Relaxed structures from a DFT study of Ce on In's site in InP (F-43m)

They can include metastable forms and reference structures, such as a clean host or a free molecule. Learned potentials proposed many of the starting structures, and made any amorphous part.

A periodic cell (CeIn26P27, charge -1, net moment 2 μB), relaxed in DD-RSH-CAM:
54
Lattice="-8.8286 0 8.8286 0 8.8286 8.8286 -8.8286 8.8286 0" pbc="T T T"
In -2.937 2.949 0.014
In -5.888 2.959 2.94
In -2.988 0.025 2.978
In -8.837 5.844 3.002
P -4.415 4.426 4.412
P -7.358 7.374 4.402
P -10.301 10.307 4.418
In -5.85 0.025 5.841
In -8.816 2.947 5.891
In -2.944 2.958 5.883
In -11.763 5.888 5.894
In -5.885 5.91 5.878
In -8.827 8.838 5.887
P -7.353 4.431 7.348
P -10.299 7.365 7.357
P -4.413 7.369 7.354
P -13.238 10.308 7.355
P -7.359 10.31 7.36
P -10.298 13.26 7.357
In -5.885 2.965 8.81
In -14.656 5.845 8.824
In -8.83 5.893 8.827
In -3.001 5.852 8.827
In -11.77 8.838 8.828
In -5.888 8.836 8.83
In -8.828 11.79 8.829
Ce -8.81 17.509 8.848
P -10.308 4.431 10.305
P -13.252 7.374 10.3
P -7.362 7.364 10.296
P -10.298 10.31 10.298
P -4.424 10.31 10.3
P -13.264 13.224 10.305
P -7.361 13.266 10.298
P -16.111 10.403 10.373
P -10.464 16.038 10.459
In -8.845 2.965 11.773
In -11.777 5.91 11.773
In -5.896 5.894 11.76
In -8.828 8.836 11.77
In -14.691 8.864 11.794
In -11.767 11.785 11.77
P -10.301 7.37 13.246
P -7.356 10.309 13.233
P -16.178 13.224 13.222
P -13.242 16.174 13.243
P -13.233 10.32 13.253
P -10.305 13.218 13.275
In -8.826 5.853 14.657
In -11.778 8.853 14.709
In -14.714 11.784 14.72
P -16.024 16.04 16.026
P -10.353 10.374 16.135
P -13.212 13.219 16.183
